| compound | space group | case | functional | remark | result | experiment |
|---|---|---|---|---|---|---|
| Mn8Sb16O33 | P1, #1 | V_{O}[0], O-rich conditions | r2SCAN+U | - | E_form 0.48 eV | - |
| Pd3Ti | P6_3/mmc, #194 | V_{Pd}[0] | LDA | - | change in net spin moment caused by a single vacancy 0.00 Bohr magnetons | - |
| Ga3O4 | P6_3mc, #186 | - | r2SCAN | - | magnetization M 0.00 μB/atom | - |
| NiTi(PO4)2 | R3 | - | r2SCAN+U | - | mass density 3.44 g/cm³; decomposition energy ΔEd (compound minus competing phases) 23 meV/atom | - |
| TaThNdSiO8 | C2, #5 | - | r2SCAN | - | static k value 19.1 | - |
| TiGd15O24 | R-3, #148 | - | r2SCAN | - | formation enthalpy -3.67 eV per atom | - |
| NaZr2N3 | P-3m1 | - | HSE06 | - | calculated band gap 2.83 eV | - |
| VAl | P4/mmm | - | r2SCAN | - | mass density 4.38 g/cm³; decomposition energy ΔEd (compound minus competing phases) 49 meV/atom; energy of cohesion 4.43 eV per atom; DOS at EF 0.52 per eV per atom | - |
| ferroelectric orthorhombic HfO2 | - | - | HSE06 | - | magnetization M 0.00 μB/atom | - |
| Cs2WO3F4 | Cc, #9 | - | r2SCAN+rVV10 | - | calculated band gap 3.63 eV | - |
| VSr3Se5 | Pnma, #62 | - | r2SCAN+D4 | - | largest local moment 0.95 Bohr magnetons; saturation magnetic polarisation Js 0.00 T; E(lowest non-FM order) − E(FM) -3 meV per magnetic atom | - |
| δ-Al3Pd2 | - | - | r2SCAN | - | formation enthalpy -0.81 eV per atom | - |
| AlIn2AuAs2Te2 | P-4m2, #115 | - | r2SCAN+rVV10 | - | mass density 6.18 g/cm³; energy of cohesion 3.33 eV per atom; DOS at EF 0.003 per eV per atom | - |
| Fe5B2As | I4/mcm, #140 | - | r2SCAN | the magnetic order is undecided | largest local moment 2.66 Bohr magnetons; saturation magnetic polarisation Js 0.00 T; magnitude of the spin polarization at the Fermi level 0.00 %; E(lowest non-FM order) − E(FM) -1 meV per magnetic atom | - |
| ZnBa2S3 | Pnma, #62 | - | HSE06 | - | calculated band gap 2.95 eV | band gap = 3.18 eV (powder, optical absorption spectrum) |
| In2Ba3N4 | C2/c, #15 | - | r2SCAN | - | V/N 20.2 Å³/atom | - |
| HfAl8C7 | R3m | - | r2SCAN | - | V/N 11.7 Å³/atom | - |
| SrCaO4H2 | P2_1/m, #11 | - | r2SCAN+rVV10 | - | energy of the self-trapped hole level above the valence band maximum 3.18 eV; self-trapped hole (STH) binding energy 1.47 eV | - |
| SnHfBa2O6 (201) | P4/mmm, #123 | - | r2SCAN | - | surface formation energy 1.31 J/m² | - |
| Ir2In2Sr3Ba3O12 | R32, #155 | - | r2SCAN | - | V/N 15.0 Å³/atom | - |
| MAX-phase GaNb2C (10-10) | - | - | r2SCAN | on (10−10), O next to Nb, H to Ga and Nb | r2SCAN activation energy for dissociation of adsorbed H2O 0.48 eV; final-state energy for H2O dissociation onto adjacent sites (r2SCAN) -1.65 eV; r2SCAN TS energy for H2O dissociation relative to the gas-phase molecule and clean surface -0.31 eV | - |
| BiGaS3 | Cm | - | r2SCAN+rVV10 | - | V/N 24.9 Å³/atom | - |
| Zr4O5N2 | C2/m, #12 | - | PBEsol | - | bulk modulus 151 GPa | - |
| RhNi2Si6 | Immm, #71 | - | PBEsol | - | magnetization M 0.00 μB/atom | - |
| LaBiO4 | P21 | - | HSE06 | - | calculated direct band gap 2.29 eV | - |
| CaKSF | Pnma, #62 | - | r2SCAN | - | V/N 24.4 Å³/atom | - |
| V5O12 | C2, #5 | - | r2SCAN+U | the magnetic order is undecided | magnetization M 0.06 μB/atom | - |
| TaScC | R-3m, #166 | - | r2SCAN | - | V/N 15.3 Å³/atom | - |
| Cs3Bi5O9 | P31m | - | r2SCAN+rVV10 | - | formation enthalpy -1.34 eV per atom | - |
| CuY2KTeSe3 | Cmcm, #63 | - | r2SCAN+rVV10 | - | magnetization M 0.00 μB/atom | - |
| NiPt3Al4 | R3 | - | r2SCAN | - | modulus of rigidity 84 GPa; Young's modulus E 221 GPa | - |
| Zn7Ge(SH)12Cl4 | C2 | (100) surface | r2SCAN | - | surface formation energy 0.19 J/m² | - |